Computed values

crystal & symmetry & system & method & remark & result & measured \\
\hline
Ba6MgO8Zn & R32 & - & MACE-MPA-0 (machine-learned potential) & - & formation energy -2.45 eV per atom & - \\
SrZrN2 & R-3m & - & PET-OMAD-S (machine-learned potential) & without LO-TO splitting & highest zone-center phonon 589 cm⁻¹ & - \\
trigonal BaSi2 & P-3m1 & at 1 GPa & PET-OMAD-S (machine-learned potential) & - & elastic constant C44 52.52 GPa; Poisson's ratio (Hill average) 0.241; longitudinal speed of sound in a polycrystal 4.815 km/s; transverse speed of sound in a polycrystal 2.811 km/s; elastic Debye temperature 321.3 K & BaSi2 (Pnma) at ambient pressure: longitudinal speed of sound = 4.1 km/s (measured sound velocity), Debye temperature = 260 K \\
wurtzite boron monophosphide & P63mc & - & DFT (PBEsol) & without LO-TO splitting & highest zone-center phonon 808 cm⁻¹ & BP (zinc blende, F-43m): highest zone-centre phonon = 794 cm⁻¹ (300 K, Raman scattering) \\
Al2Cs2P2S & C2/m & - & DFT (PBEsol) & without LO-TO splitting & highest zone-center phonon 432 cm⁻¹ & - \\
ordered CdSe0.25Te0.75 & P3m1 & - & DFT (r2SCAN) & without LO-TO splitting & highest zone-center phonon 182 cm⁻¹ & - \\
Ba2BiLuO6 & Fm-3m & - & DFT (PBEsol) & - & mean electronic relative permittivity 5.145; long-wavelength refractive index (mean over directions) 2.268; birefringence (extraordinary less ordinary index) 0.000 & - \\
diniobium pentoxide & C2/m & uniaxially strained by +1% along [001] & hybrid DFT (HSE06) & - & calculated band gap 4.01 eV & unstrained Nb2O5 (phase not stated): band gap = 3.48 eV \\
Al6Cu3Hf2Sc & C2/m & - & DFT (r2SCAN) & - & density 6.555 g/cm³; mean distance to the nearest neighbour 2.813 Å; lattice constant a 9.743 Å; lattice constant b 5.662 Å; lattice constant c 6.930 Å; β of the conventional cell 90.36 ° & - \\
B5P3Sb2 & R3m & +3% biaxial strain in the (0001) plane & HSEsol & - & calculated smallest direct gap 1.474 eV & - \\
Co2GeS4 & I-42m & using the Mn2GeS4 cell parameters & DFT (PBEsol) & - & largest spin moment on one atom 1.554 μB & - \\
InAl2AsSb2 & P3m1 & on the lattice of InGa2AsSb2 & MACE-MPA-0 (machine-learned potential) & - & lowest optical phonon at the zone centre (negative if imaginary) 40.64 cm⁻¹ & - \\